Simulation summary

At the PET-MAD-S 1.6 (machine-learned potential) level, GaLaTeSe in Pm (remark: without LO-TO splitting) shows a top optical phonon of 200 cm-1. At the r²SCAN level, Ga4ScY3O12 in Pm shows a mean electron mass of 0.52 m_e. At the GGA-PBEsol level, BaAuZn2Ga in I4mm shows a lowest optical phonon at the zone centre (negative if imaginary) of 51.67 cm⁻¹. At the SevenNet-l3i5 (machine-learned potential) level, Ag3Cu2NiIn2 in R3m (remark: without LO-TO splitting) shows a top optical phonon of 192 cm-1. According to PET-MAD-S 1.6 (machine-learned potential), thallium pentasulfide in C2/m has a lowest optical phonon at the zone centre (negative if imaginary) of -197.1 cm⁻¹. At the LDA level, carbon diselenide in P42/mnm (remark: doubtful: it relaxed to a cell whose proportions differ from the given one's by over 8%) shows a volume of 26.3 Å³/atom. According to LDA, ZnPb2O2Cl2 in C2/m (remark: doubtful: it includes the strain energy of another functional's geometry) has an energy of formation of -1.45 eV/atom. According to PET-OMat-S (machine-learned potential), ordered Mg0.25Zn0.75S0.625Se0.375 in P3m1 has a volume of 22.2 Å³/atom. According to rMS-RPBEl, Ba4AsSe3 in Pm-3m has an energy of formation of -1.76 eV/atom. At the HSE level, copper germanium sulfide in Imm2 (remark: doubtful) shows a theoretical smallest direct gap of 0.702 eV. When Cu2GeS3 (Cc) is measured, the band gap is 1.65 eV (powder, 295 K, quantum-efficiency edge). At the r²SCAN level, SrGeP2O8 in C2/m shows a shortest distance from P to its first shell of neighbours of 1.504 Å and a longest distance from P to its first shell of neighbours of 1.556 Å. According to GGA-PBEsol, Ta2O5 in Pnma (on the lattice of V2O5) has a median energy of the optical transitions of 7.906 eV. According to GGA-PBEsol, Cd5S3Te2 in Imm2 (+1.5% biaxial strain in the (010) plane) (remark: doubtful: two programs disagree under PBEsol) has an energy relative to the unstrained cell of 2.744 meV/atom. According to HSE, Zn7S5SeTe in R3m (+1% uniaxial strain along [0001]) has a lattice constant a of 3.927 Å, a lattice constant c of 68.39 Å, a density of 4.497 g/cm³, a mean distance to the nearest neighbour of 2.386 Å, a shortest distance from S to its first shell of neighbours of 2.344 Å and a longest distance from S to its first shell of neighbours of 2.390 Å. According to PET-OMat-S (machine-learned potential), Ag3KRb2Sb2 in R-3m has an energy of formation of -0.32 eV/atom. According to mBEEF, ZrNbC2 in P-6m2 (at 5 GPa) has a volume of 11.7 Å³/atom. At the HSE level, CdSiN2 in I-42d (-2.4% biaxial strain in the (001) plane) shows a theoretical band gap of 3.14 eV. At the HSE level, barium indate in C2/m shows a theoretical band gap of 3.16 eV. In the lab, Ba2In2O5 (Ima2) shows an optical gap of 2.94 eV (at an unstated temperature, by diffuse reflectance spectroscopy, on a polycrystal). According to LDA, Ga2HgS2Se2 in P1 has a mean electron mass of 0.13 m_e. At the GGA-PBEsol level, A15 triniobium aluminide shows an energy of formation of -0.18 eV/atom. When it is measured, the formation enthalpy is -77 kJ/mol (powder, 298 K, Knudsen effusion vapour pressure). According to GGA-PBEsol, barium manganese tungstate in Fm-3m (at 10 GPa) (remark: doubtful) has a volume of 12.3 Å³/atom. According to HSE, MgCdZnHgTe4 in Pmm2 (+1% uniaxial strain along [010]) has a theoretical band gap of 1.49 eV. At the r²SCAN level, Ga7As6Sb in R3m shows an energy of formation of -0.40 eV/atom. According to MS-PBEl, NbZr3CN3 in P4/mmm has a volume of 11.9 Å³/atom. At the rev-vdW-DF2 level, VMo3S8 in P-6m2 (-1.5% biaxial strain in the (0001) plane) shows a net moment of 0.05 μB/atom. At the BLYP level, Zn2AuAgY4 in Pmm2 shows a density of states within about 0.2 eV of the Fermi level of 0.793 states/eV per atom. According to r²SCAN, FeLaMg2Ba in P4/mmm (+1% biaxial strain in the (001) plane) has a strain normal to the (001) plane of -0.380 %. According to r²SCAN, InB7P6As2 in P3m1 has a volume of 13.8 Å³/atom. According to MACE-MPA-0 (machine-learned potential), Sn3As2Se3Te3 in C2/m (remark: without LO-TO splitting) has a top optical phonon of 150 cm-1. According to r²SCAN, ordered In0.25Al0.75As0.875Sb0.125 in P3m1 has an energy of formation of -0.48 eV/atom. At the r²SCAN level, AlMgCsP2 in C2/m shows a density of 2.965 g/cm³, a mean distance to the nearest neighbour of 2.675 Å, a lattice constant a of 13.42 Å, a lattice constant b of 4.112 Å, a lattice constant c of 10.11 Å and a β of the conventional cell of 98.82 °. At the BEEF-vdW level, Al4CoRu5 in P4/mmm (remark: doubtful) shows a volume of 13.5 Å³/atom.